DFT results

MnWO4 (space group P2/c) by PBE → spin magnetic moment of Mn 3.96 Bohr magnetons [experiment: ordered moment = 4.5 μB (wolframite, monoclinic P2/c, for Mn, 9 K, neutron diffraction)]